Within PBEsol, Mg3MnO4 in Pm-3m, no. 221 is found to have a cell parameter a of 4.262 Å, a volumetric mass density of 4.114 g/cm^3 and an average nearest-neighbor distance of 2.131 Å. Within PBEsol, Ta4Co6RhCu in Cm (at 1.5 GPa) is found to have a cell parameter a of 8.353 Å, a lattice parameter b of 4.752 Å, a unit-cell edge length c of 7.649 Å, a volumetric mass density of 13.60 g/cm^3, an average nearest-neighbor distance of 2.464 Å and a minimum distance from Ta to its nearest neighbors of 2.662 Å. When unstrained PbSb2O6 (P-31m) is measured, a = 5.301, c = 5.379 Å (diffraction). Within PBE, rosiaite-type PbSb2O6 (+1.5% biaxial strain parallel to (11-20)) is found to have a cell parameter a of 5.413 Å, a unit-cell edge length c of 5.550 Å, a volumetric mass density of 6.531 g/cm^3, an average nearest-neighbor distance of 2.083 Å, a minimum distance from Sb to its nearest neighbors of 2.013 Å and a maximum distance from Sb to its first-shell neighbors of 2.028 Å. Within PBE+U, Ba2Mn7F18 in P-1, no. 2 is found to have a cell parameter a of 7.324 Å, a lattice parameter b of 7.643 Å and a unit-cell edge length c of 7.899 Å. Pb2SnTiO6 in Amm2 (+1% biaxial strain in the (001) plane) was studied in PBEsol, where its cell parameter a equals 4.035 Å, its lattice parameter b equals 8.045 Å, its unit-cell edge length c equals 8.122 Å, its volumetric mass density equals 8.527 g/cm^3, its average nearest-neighbor distance equals 2.052 Å and its minimum distance from Ti to its nearest neighbors equals 1.797 Å. Within PBE, PbTiO2S in P4/mmm, no. 123 is found to have a cell parameter a of 3.966 Å, a unit-cell edge length c of 4.991 Å, a volumetric mass density of 6.750 g/cm^3 and an average nearest-neighbor distance of 2.250 Å. MnFeNi6 in Cmmm, no. 65 (-1.5% biaxial strain parallel to (001)) was studied in PBEsol, where its cell parameter a equals 6.894 Å, its lattice parameter b equals 13.79 Å, its unit-cell edge length c equals 3.560 Å, its volumetric mass density equals 9.085 g/cm^3, its average nearest-neighbor distance equals 2.427 Å and its minimum distance from Mn to its nearest neighbors equals 2.446 Å. cubic perovskite RbPbCl3 in Pm-3m (at 1 GPa) was studied in r²SCAN, where its cell parameter a equals 5.578 Å, its volumetric mass density equals 3.817 g/cm^3, its average nearest-neighbor distance equals 3.020 Å, its minimum distance from Cl to its nearest neighbors equals 2.789 Å, its maximum distance from Cl to its first-shell neighbors equals 2.789 Å and its relative volume change equals -3.654 %. Bi7As3 in Cm, no. 8 (-3% biaxial strain parallel to (010)) was studied in PBE, where its cell parameter a equals 8.162 Å, its lattice parameter b equals 4.432 Å, its unit-cell edge length c equals 17.40 Å, its volumetric mass density equals 8.945 g/cm^3, its average nearest-neighbor distance equals 2.860 Å and its minimum distance from Bi to its nearest neighbors equals 2.792 Å. Within PBE, TaNb4CN4 in P-6m2, no. 187 is found to have a cell parameter a of 2.972 Å, a unit-cell edge length c of 14.37 Å, a volumetric mass density of 9.370 g/cm^3 and an average nearest-neighbor distance of 2.224 Å. Experiment gives WMn2Sn (Fm-3m) a = 6.317 Å (L21, 298 K). Within PBE, WMn2Sn in Fm-3m, no. 225 is found to have a cell parameter a of 6.093 Å, a volumetric mass density of 12.11 g/cm^3 and an average nearest-neighbor distance of 2.638 Å. Within PBEsol, SnSi2O6 in C2/c, no. 15 (+0.5% biaxial strain parallel to (100)) is found to have a cell parameter a of 9.709 Å, a lattice parameter b of 8.987 Å, a unit-cell edge length c of 5.404 Å, a volumetric mass density of 4.054 g/cm^3, an average nearest-neighbor distance of 1.669 Å and a minimum distance from O to its nearest neighbors of 1.608 Å. In the lab, unstrained NaYF4 (β, fluorite structure, Fm-3m) shows a density of 3.87 g/cm³ (298 K). NaYF4 in R-3m, no. 166 (under uniaxial strain of +0.5% in the [0001] direction) was studied in PBE, where its cell parameter a equals 3.939 Å, its unit-cell edge length c equals 19.24 Å, its volumetric mass density equals 3.620 g/cm^3, its average nearest-neighbor distance equals 2.272 Å, its minimum distance from Y to its nearest neighbors equals 2.154 Å and its maximum distance from Y to its first-shell neighbors equals 2.333 Å. Within PBE, Dy4FeCd in F-43m, no. 216 is found to have a cell parameter a of 13.42 Å. Cr2FeRuN in P4/mmm (+1% biaxial strain in the (110) plane) was studied in PBEsol, where its cell parameter a equals 3.773 Å, its unit-cell edge length c equals 3.696 Å, its volumetric mass density equals 8.679 g/cm^3, its average nearest-neighbor distance equals 2.022 Å, its minimum distance from N to its nearest neighbors equals 1.848 Å and its maximum distance from N to its first-shell neighbors equals 1.886 Å. Within LDA, TaNbVN3 in P3m1, no. 156 is found to have a cell parameter a of 2.858 Å, a unit-cell edge length c of 8.307 Å, a volumetric mass density of 10.37 g/cm^3, an average nearest-neighbor distance of 2.137 Å, a minimum distance from V to its nearest neighbors of 2.084 Å and a maximum distance from V to its first-shell neighbors of 2.091 Å. Al2SnO5 in P-1, no. 2 was studied in PBE, where its cell parameter a equals 5.830 Å, its lattice parameter b equals 7.566 Å, its unit-cell edge length c equals 8.487 Å, its volumetric mass density equals 4.770 g/cm^3, its average nearest-neighbor distance equals 1.902 Å and its minimum distance from O to its nearest neighbors equals 1.871 Å. ScNbGe2 in Amm2, no. 38 was studied in PBEsol, where its cell parameter a equals 7.691 Å, its lattice parameter b equals 3.746 Å, its unit-cell edge length c equals 4.835 Å, its volumetric mass density equals 6.751 g/cm^3 and its average nearest-neighbor distance equals 2.678 Å. Within PBEsol, ScGaN2 in R-3m (+0.5% biaxial strain in the (0001) plane) is found to have a cell parameter a of 3.121 Å, a unit-cell edge length c of 14.72 Å, a volumetric mass density of 5.727 g/cm^3, an average nearest-neighbor distance of 2.167 Å, a minimum distance from Sc to its nearest neighbors of 2.204 Å and a maximum distance from Sc to its first-shell neighbors of 2.204 Å. Al2B2N3As in P3m1, no. 156 was studied in rev-vdW-DF2, where its cell parameter a equals 2.770 Å, its unit-cell edge length c equals 12.60 Å, its volumetric mass density equals 3.818 g/cm^3 and its average nearest-neighbor distance equals 1.762 Å. Within PBE, CdZnSSe in P3m1 is found to have a cell parameter a of 4.120 Å, a unit-cell edge length c of 6.759 Å, a volumetric mass density of 4.827 g/cm^3, an average nearest-neighbor distance of 2.442 Å, a minimum distance from S to its nearest neighbors of 2.354 Å and a maximum distance from S to its first-shell neighbors of 2.550 Å. Within PBEsol, Ca2MoFeSi2 in P-4m2 (at 6 GPa) is found to have a cell parameter a of 3.849 Å, a unit-cell edge length c of 7.314 Å, a volumetric mass density of 4.415 g/cm^3, an average nearest-neighbor distance of 2.608 Å, a minimum distance from Ca to its nearest neighbors of 2.897 Å and a maximum distance from Ca to its first-shell neighbors of 3.178 Å. Within r²SCAN, CdZnS2 in P3m1, no. 156 is found to have a cell parameter a of 3.965 Å, a unit-cell edge length c of 13.16 Å, a volumetric mass density of 4.483 g/cm^3 and an average nearest-neighbor distance of 2.403 Å. CoNiCuAl3 in Pm, no. 6 (-0.75% biaxial strain parallel to (010)) was studied in PBEsol, where its cell parameter a equals 6.438 Å, its lattice parameter b equals 2.896 Å, its unit-cell edge length c equals 8.105 Å, its volumetric mass density equals 6.101 g/cm^3, its average nearest-neighbor distance equals 2.466 Å and its minimum distance from Al to its nearest neighbors equals 2.443 Å. Experimentally, Ba2Mn2Sb2O (P63/mmc) has a = 4.703, c = 19.94 Å (295 K, powder X-ray diffraction). Ba2Mn2Sb2O in P63/mmc, no. 194 was studied in PBEsol, where its cell parameter a equals 4.645 Å, its unit-cell edge length c equals 19.65 Å, its volumetric mass density equals 5.826 g/cm^3, its average nearest-neighbor distance equals 2.522 Å, its minimum distance from Ba to its nearest neighbors equals 2.682 Å and its maximum distance from Ba to its first-shell neighbors equals 3.497 Å. In2Al2N3P in Pmm2 was studied in r²SCAN, where its cell parameter a equals 3.425 Å, its lattice parameter b equals 3.534 Å, its unit-cell edge length c equals 9.849 Å, its volumetric mass density equals 4.967 g/cm^3, its average nearest-neighbor distance equals 2.049 Å and its minimum distance from N to its nearest neighbors equals 1.935 Å. Within PBE+D3(BJ), Cd2Ti2P3Cl3 in C2/m, no. 12 (at 1.5 gigapascals) is found to have a cell parameter a of 16.90 Å, a lattice parameter b of 3.559 Å, a unit-cell edge length c of 6.566 Å, a volumetric mass density of 4.403 g/cm^3, an average nearest-neighbor distance of 2.475 Å and a minimum distance from P to its nearest neighbors of 2.366 Å. Nb4AsP3 in C2 (-1.2% uniaxial strain along [010]) was studied in PBE, where its cell parameter a equals 4.794 Å, its lattice parameter b equals 11.37 Å, its unit-cell edge length c equals 4.794 Å, its volumetric mass density equals 6.859 g/cm^3, its average nearest-neighbor distance equals 2.544 Å and its minimum distance from P to its nearest neighbors equals 2.524 Å. Measurements on Cs2Pt (P63/mmc) find a = 5.676, c = 9.471 Å (single crystal, 293 K, single-crystal X-ray diffraction). Cs2Pt in P63/mmc, no. 194 was studied in PBE, where its cell parameter a equals 5.846 Å, its unit-cell edge length c equals 8.238 Å, its volumetric mass density equals 6.278 g/cm^3 and its average nearest-neighbor distance equals 3.568 Å. Within PBE+D3(BJ), W4Se7Te in P3m1, no. 156 is found to have a cell parameter a of 3.307 Å, a unit-cell edge length c of 25.82 Å, a volumetric mass density of 9.614 g/cm^3, an average nearest-neighbor distance of 2.553 Å, a minimum distance from W to its nearest neighbors of 2.533 Å and a maximum distance from W to its first-shell neighbors of 2.707 Å. Cs4HgCdTe2 in R-3m, no. 166 (-2% biaxial strain parallel to (0001)) was studied in PBE, where its cell parameter a equals 6.330 Å, its unit-cell edge length c equals 31.99 Å, its volumetric mass density equals 4.937 g/cm^3, its average nearest-neighbor distance equals 3.886 Å, its minimum distance from Hg to its nearest neighbors equals 3.885 Å and its maximum distance from Hg to its first-shell neighbors equals 3.989 Å. WMoP2I2 in Pmc21, no. 26 (under uniaxial strain of +2% in the [001] direction) was studied in r2SCAN+D3(BJ), where its cell parameter a equals 3.415 Å, its lattice parameter b equals 12.62 Å, its unit-cell edge length c equals 6.305 Å, its volumetric mass density equals 7.281 g/cm^3, its average nearest-neighbor distance equals 2.525 Å and its minimum distance from W to its nearest neighbors equals 2.424 Å.